Calculated properties

NaLi2H3 (P-3m1, no. 164), uniaxial strain ε = +2% along [11-20]; PBEsol; calculated band gap 3.5 eV
PbSn4Te5 (I4/mmm), +3% uniaxial strain along [100]; rSCAN (remark: doubtful: so small a gap may close between the k-points); calculated band gap 0.0 eV
ferroelectric NaNO2; HSE06@PBE; calculated band gap 4.4 eV; vs experiment: optical gap = 3.22 eV (77 K, optical absorption onset)
K2MgH4 (I4/mmm, no. 139); PBE+D3(BJ); calculated band gap 3.5 eV
CdHgSeTe (Pmm2); TPSS; calculated band gap 0.0 eV
In2Ga3AlN6 (Pm), +0.75% biaxial strain in the (001) plane; mBJ; calculated band gap 1.5 eV
alpha-CaF2, biaxially strained by -1% in the (001) plane; GW (G0W0 from LDA); calculated band gap 11.1 eV; vs experiment: unstrained CaF2 (Fm-3m): band gap = 12.6 eV
ordered YTa0.5Nb0.5O4 (P2, no. 3), under 12 GPa pressure; PBE0@PBE; calculated band gap 6.3 eV
Mn2SeTe (P2/m); PBEsol+U; calculated band gap 0.5 eV; vs experiment: Mn2SeTe (alloy, P63mc): band gap = 2.7 eV (film, UV-visible optical transmission)
molysite (FeCl3); HSE06; calculated band gap 3.0 eV
K3BiCl6 (Fm-3m, no. 225); PBEsol; calculated band gap 3.9 eV
InTe (P63/mmc, no. 194); LDA (remark: doubtful: the gap is so narrow that the bands may be crossed or inverted); calculated band gap 0.1 eV; vs experiment: InTe (P63/mmc): band gap = 1.8 eV (film, 2 layers, scanning tunnelling spectroscopy)